Calculated properties

wurtzite CoO(0001) with 5.7 bridging OH per nm² (a model of cobalt's native oxide), reaction OH* + BuPO3H2 → O2P(OH)Bu* + H2O (BuPO3H2 = butylphosphonic acid), 1.40 nm² cell, gas at 10 Pa | transition-state theory on HSE06-D3(BJ)//r2SCAN+rVV10 (remark: r2SCAN+rVV10 missed its lab check on sticking probabilities; an upper limit; no saddle was found; with estimated vibrations) | log10 of the net rate per site in s⁻¹ at 150 °C, for this reaction in the absence of competing ones: 4.3 | log10 of the net rate per site in s⁻¹ at 250 °C, for this reaction in the absence of competing ones: 4.3 | log10 of the net rate per site in s⁻¹ at 350 °C, for this reaction in the absence of competing ones: 4.3 | log10 of the net rate per site in s⁻¹ at 450 °C, for this reaction in the absence of competing ones: 4.2
monoclinic HfO2 [P21/c], In on Hf's site next to Si on Hf's site, charge -1, C1 symmetry | PBEsol at r2SCAN's lattice | mean separation of the defect's silicon atom from 2 neighbouring oxygen atoms: 1.660 angstrom
CH3CHCH2 on the Al-terminated (100) surface of RuAl | detailed balance with unit sticking on rev-vdW-DF2 (remark: this method missed its lab check on binding energies) | log10 k_des (s⁻¹) at 200 °C: 8.3 | log10 k_des (s⁻¹) at 300 °C: 9.8 | log10 k_des (s⁻¹) at 400 °C: 10.9
MnP-type IrSi [Pnma] | optB88-vdW//rev-vdW-DF2 (remark: has imaginary modes) | ΔHf: -0.60 eV per atom [experimental value: formation enthalpy = -127.6 kJ/mol (powder, high-temperature mixing calorimetry)]
a-Al2O3 (7.2 OH/nm²), bis(ethylcyclopentadienyl)ruthenium adsorbed on a full inhibitor layer of bis(dimethylamino)dimethylsilane (bound by SiMe2(NMe2)2 + H* → SiC4H12N* + C2H7N; 1.8 per nm²), less one molecule per cell,, A = 1.11 nm², P = 10 Pa | transition-state theory on ωB97M-V//r2SCAN+rVV10 (remark: not checked against measurements; one patch of a glass that a learned potential made; the slab has a lower form; with estimated vibrations) | log10(θ) at adsorption-desorption equilibrium for the intact molecule, 250 °C, reactions ignored: -2.6
a-SiO2 (4.1 OH/nm²), reaction O-H* + HfI4 → O-HfI3* + HI, supercell area of 1.45 nm² | r2SCAN+rVV10 (remark: this method missed its lab check on barriers; one patch of a glass that a learned potential made; the adsorbed and transition states count from slightly different forms of the surface; the slab has a lower form) | activation barrier relative to the adsorbed state: 0.54 eV
HfSiO4 on Si(001), Hf atom (bonded to 6 O at 1.93 to 2.31 Å; 7.0 Å into the amorphous HfSiO4 from the interface) in a stack | r2SCAN ΔSCF on HSE06 geometries (remark: atoms' shifts narrowly missed their lab check; one small model of the interface; a final state kept from drawing electrons into an empty level; the frozen core made Hf's shifts 21% too large in test molecules) | hafnium 4f binding energy minus its average over the interior of the amorphous HfSiO4 layer: -0.61 eV
amorphous InGaZnO4 generated with a cooling rate of 3 K/ps, O atom (neighbours Ga at 1.79 Å (which has 3 O), In at 2.08 Å (6 O), Zn at 2.30 Å (5 O); 3.08 Å from the defect) at an O vacancy (charge +1; the missing O was bonded to 2 In, 1 Ga and 1 Zn; nearest metals Ga at 1.6 Å, Zn at 2.0 Å, In at 2.1 Å, In at 2.5 Å and Zn at 3.3 Å) | HSE06 on r2SCAN geometries (remark: not checked against measurements; a learned potential made the glass; this form is never the stable one in HSE06) | Fermi contact coupling A_iso of ¹⁷O: -7.2 MHz | smallest-magnitude principal value of the ¹⁷O hyperfine tensor: 6.7 MHz | principal value of A(¹⁷O) with the second-largest magnitude: 7.5 MHz | ¹⁷O hyperfine principal value (largest in magnitude): -35.9 MHz
reaction Ni(tmeda)Cl2* + H* → Ni(tmeda)Cl* + HCl* on Al/Ni-terminated NiAl(110), tmeda: tetramethylethylenediamine | rev-vdW-DF2 (remark: this method puts whole depositions too far uphill) | reaction energy at infinite separation of the adsorbed species: 0.15 eV
periclase (magnesium monoxide), copper at an interstitial site (Cu_i), q = +1, no scattering by free electrons or holes | HSE06 (partly with r2SCAN force constants) + T-matrix and Boltzmann transport (remark: the same calculation in r2SCAN missed its lab check on dopants that give free carriers; the defect's scattering is probably a little low; may not be converged in the phonon mesh; rough, as an atom is too loosely held to be harmonic) | threshold defect concentration (10% decrease in lattice thermal conductivity κ_lat, 300 K): 1.1e+19 per cm³ | threshold defect concentration (50% decrease in lattice thermal conductivity κ_lat, 300 K): 1.8e+20 per cm³
the gas-phase reaction Ru(chd)(CO)2 + SiH(OSiH3)3 → RuH(Si(OSiH3)3)(chd)(CO)2, second reactant: a molecular model of a hydride; surface modeled: silica; chd: 1,3-cyclohexadiene | ωB97X-D3(BJ) (remark: the bond is only partly broken in the product) | ΔrS(298 K, 1 bar): -199.9 J/(mol K) | ΔZPE of reaction: 3.6 kJ/mol
single Co adatom on Ru(0001) covered by one pseudomorphic Ni layer | PBEsol (remark: it's partly embedded in the top layer; the added element's arrangement is assumed) | shortest distance to an Ni atom at the most stable adsorption site: 2.16 angstrom | adatom z coordinate at its ground-state site, with the clean surface's topmost atom at z = 0: 0.66 angstrom | Bader charge q in the most favorable site: 0.10 e | adatom spin moment magnitude (Hirshfeld) at the preferred adsorption site: 1.78 μ_B